A (110)-oriented film of Ni2 Ta1 (about 11 Å thick, with Al for the outermost Ni) was studied in PBE, where its avg. NN distance rNN equals 2.536 Å, its distance between the outermost atomic planes equals 10.38 Å and its nearest-neighbor distance between a substituted site and the rest of the film equals 2.755 Å.

Within PBE, the (001) surface of C54 TiSi2 [Fddd] (10.6 Å film) is found to have a workfunction of 3.71 eV. As measured, TiSi2 (Fddd) has a work function of 4.53 eV (photoemission in ultrahigh vacuum).

Within PET-OMat-S (machine-learned potential), Ni1 Pd3 Pt4 Si8 [Pm] is found to have a G_VRH of 62.40 GPa, a Young's modulus (Voigt–Reuss–Hill average) of 165.4 GPa, an ω_max(Γ) of the simulation cell of 403.7 cm-1 and an energy of mixing ΔE_mix (reference states: PtNiSi₂ and PtPdSi₂, both in space group Pm) of 4.481 meV atom⁻¹.

A (11-20)-oriented film of Al1 Mg1 (about 9 Å thick ({110} on the underlying cubic axes), with Zn for the outermost Mg) was studied in PBE, where its avg. NN distance rNN equals 2.792 Å, its distance between the outermost atomic planes equals 6.989 Å and its nearest-neighbor distance between a substituted site and the rest of the film equals 2.776 Å.

Al1 Ga1 In2 O6 [R3] was studied in PBE, where its density equals 6.241 g cm⁻³, its avg. NN distance rNN equals 1.995 Å, its unit-cell parameter a equals 5.286 Å, its c lattice constant equals 13.93 Å, its average distance between Ga and its 6 nearest neighbours equals 2.059 Å and its average distance between Al and its 6 nearest neighbours equals 1.967 Å.

the orthorhombic CrB(001) surface (7.3 Å film) was studied in PBEsol (remark: doubtful), where its density of electronic states g(E) within roughly 0.2 eV on either side of the Fermi level equals 1.025 states/eV per atom.

O'3-NaNiO2 [C2/m] was studied in optB88-vdW, where its density of electronic states g(E) within roughly 0.2 eV on either side of the Fermi level equals 0.173 states/eV per atom, its mean carrier speed at the Fermi energy equals 1.333 10⁵ m/s and its highest spin magnetic moment among all atomic sites equals 0.723 μB. Experimentally, it has an ordered moment of 1 μB (monoclinic Jahn-Teller distorted layered structure, powder, for Ni, neutron diffraction).

Within PBEsol, HfZr2Si3N8 [P1] is found to have an electron effective mass of 1.05 m₀.

Within PBEsol, a neutral H interstitial in wurtzite MgO [P63mc] (36-atom cell) is found to have a computed largest energy gap near the Fermi level of 3.228 eV and a computed energy gap between occupied and unoccupied states of 0.000 eV. Experiment gives undoped MgO (rocksalt, Fm-3m) a band gap of 7.5 eV (approximate value).

Within PBE, Co1 Cu1 Ni1 Pd1 [Pmm2] is found to have a density of electronic states g(E) within roughly 0.4 eV on either side of the Fermi level of 1.086 states/eV per atom, a spin polarization around the Fermi energy of -58.73 %, a highest spin magnetic moment among all atomic sites of 1.841 μB and an energy of mixing ΔE_mix (reference states: CoNiCu₂ and CoNiPd₂, both in space group Pmm2) of -22.97 meV atom⁻¹.

the Ag1 In1 Sn1(11-20) surface [P3m1] (6.8 Å film) was studied in PBE, where its specific surface energy equals 0.31 J/m2.

Within PBEsol, P1 W1 [P6₃mc] is found to have a unit-cell parameter a of 3.000 Å, a c lattice constant of 8.144 Å, a density of 11.24 g cm⁻³, an avg. NN distance rNN of 2.389 Å and a shortest interatomic distance of 2.389 Å. In the lab, P1 W1 (MnP type, Pnma) shows a density of 12.06 g/cm³ (direct density measurement).